1. Zr3Mo3Si2 in R32: PET-OMAD-S (machine-learned potential) (remark: without LO-TO splitting) maximum zone-center phonon frequency (no LO-TO splitting) 299 cm⁻¹
2. aluminum nitride (AlN) in F-43m, -1.6% biaxial strain in the (001) plane: PBE (remark: without LO-TO splitting) maximum zone-center phonon frequency (no LO-TO splitting) 660 cm⁻¹; vs expt.: AlN (F-43m): highest zone-centre phonon = 646 cm⁻¹ (film, infrared spectroscopic ellipsometry)
3. ordered Cd0.25Zn0.75S0.75Se0.25 in P3m1: vdW-DF (remark: without LO-TO splitting) maximum zone-center phonon frequency (no LO-TO splitting) 305 cm⁻¹
4. Ta2NbMoP4 in P3m1: PET-OMat-S (machine-learned potential) (remark: without LO-TO splitting) maximum zone-center phonon frequency (no LO-TO splitting) 419 cm⁻¹
5. Y2Ga2AlN5 in I4mm: MACE-MPA-0 (machine-learned potential) (remark: without LO-TO splitting) maximum zone-center phonon frequency (no LO-TO splitting) 821 cm⁻¹
6. Au2NiAg in F-43m: LDA (remark: without LO-TO splitting) maximum zone-center phonon frequency (no LO-TO splitting) 182 cm⁻¹
7. AgCuCl2 in P3m1, on the lattice of AgCuBr2: LDA (remark: without LO-TO splitting) maximum zone-center phonon frequency (no LO-TO splitting) 214 cm⁻¹
8. InBAs2 in P-4m2, +4.5% biaxial strain in the (001) plane: r2SCAN (remark: without LO-TO splitting) maximum zone-center phonon frequency (no LO-TO splitting) 554 cm⁻¹
9. NbRuN2 in P-6: MACE-MPA-0 (machine-learned potential) (remark: without LO-TO splitting) maximum zone-center phonon frequency (no LO-TO splitting) 519 cm⁻¹
10. CuPt-ordered GaP0.5As0.5 in R3m: LDA (remark: without LO-TO splitting) maximum zone-center phonon frequency (no LO-TO splitting) 361 cm⁻¹
11. HfPtGe in F-43m, on the lattice of TiPtGe: LDA (remark: without LO-TO splitting) maximum zone-center phonon frequency (no LO-TO splitting) 224 cm⁻¹
12. MgCuZn2O4 in Cm: MACE-MPA-0 (machine-learned potential) (remark: without LO-TO splitting) maximum zone-center phonon frequency (no LO-TO splitting) 507 cm⁻¹
13. ordered PbHf0.5Ti0.5O3 in I4mm: r2SCAN (remark: without LO-TO splitting) maximum zone-center phonon frequency (no LO-TO splitting) 816 cm⁻¹
14. Ta3Zr2C5 in I4/mmm: PET-MAD-S 1.6 (machine-learned potential) (remark: without LO-TO splitting) maximum zone-center phonon frequency (no LO-TO splitting) 618 cm⁻¹
15. Pb2Hg3SeTe4 in Imm2: PET-MAD-S 1.6 (machine-learned potential) (remark: without LO-TO splitting) maximum zone-center phonon frequency (no LO-TO splitting) 166 cm⁻¹
16. NiSi2 in Fm-3m, +1.2% uniaxial strain along [001]: MACE-MPA-0 (machine-learned potential) (remark: without LO-TO splitting) maximum zone-center phonon frequency (no LO-TO splitting) 272 cm⁻¹
17. GaAlN2 in R3m: LDA (remark: without LO-TO splitting) maximum zone-center phonon frequency (no LO-TO splitting) 724 cm⁻¹
18. rutile nickel(II) fluoride: PBEsol (remark: doubtful; without LO-TO splitting) maximum zone-center phonon frequency (no LO-TO splitting) 434 cm⁻¹
19. In2GaP3 in Imm2, -0.8% uniaxial strain along [001]: PBEsol (remark: without LO-TO splitting) maximum zone-center phonon frequency (no LO-TO splitting) 362 cm⁻¹
20. Ca3AsSb in Pmm2: PBE (remark: without LO-TO splitting) maximum zone-center phonon frequency (no LO-TO splitting) 233 cm⁻¹
21. TiTaN2 in I41/amd: PET-OMAD-S (machine-learned potential) (remark: without LO-TO splitting) maximum zone-center phonon frequency (no LO-TO splitting) 582 cm⁻¹
22. cubic perovskite YAlO3 in Pm-3m: MACE-MPA-0 (machine-learned potential) (remark: without LO-TO splitting) maximum zone-center phonon frequency (no LO-TO splitting) 745 cm⁻¹
23. L12 MnPt3 in Pm-3m: PBEsol (remark: without LO-TO splitting) maximum zone-center phonon frequency (no LO-TO splitting) 210 cm⁻¹
24. BiGa2N3 in Cm: PET-MAD-S 1.6 (machine-learned potential) (remark: without LO-TO splitting) maximum zone-center phonon frequency (no LO-TO splitting) 715 cm⁻¹
25. ordered Sn0.5Si0.5O2 in C2221: SevenNet-l3i5 (machine-learned potential) (remark: without LO-TO splitting) maximum zone-center phonon frequency (no LO-TO splitting) 997 cm⁻¹
26. sodium arsenide (Na3As) in P63/mmc: PBEsol (remark: without LO-TO splitting) maximum zone-center phonon frequency (no LO-TO splitting) 214 cm⁻¹
27. WZ indium(III) phosphide, +4.5% uniaxial strain along [0001]: PET-OMat-S (machine-learned potential) (remark: without LO-TO splitting) maximum zone-center phonon frequency (no LO-TO splitting) 291 cm⁻¹; vs expt.: unstrained InP (zinc blende (B3), F-43m): highest zone-centre phonon = 306.9 cm⁻¹ (confocal micro-Raman)
28. hcp ruthenium metal in P63/mmc: PET-MAD-S 1.6 (machine-learned potential) (remark: without LO-TO splitting) maximum zone-center phonon frequency (no LO-TO splitting) 228 cm⁻¹
29. SnBiSbS4 in I-4m2: LDA (remark: without LO-TO splitting) maximum zone-center phonon frequency (no LO-TO splitting) 227 cm⁻¹
30. WReO6 in P4/mmm: PET-OMat-S (machine-learned potential) (remark: without LO-TO splitting) maximum zone-center phonon frequency (no LO-TO splitting) 886 cm⁻¹
31. CdHgSSe in R3m: MACE-MPA-0 (machine-learned potential) (remark: without LO-TO splitting) maximum zone-center phonon frequency (no LO-TO splitting) 238 cm⁻¹
32. TaNbCN in Amm2, started as Pm: PET-OMAD-S (machine-learned potential) (remark: without LO-TO splitting) maximum zone-center phonon frequency (no LO-TO splitting) 657 cm⁻¹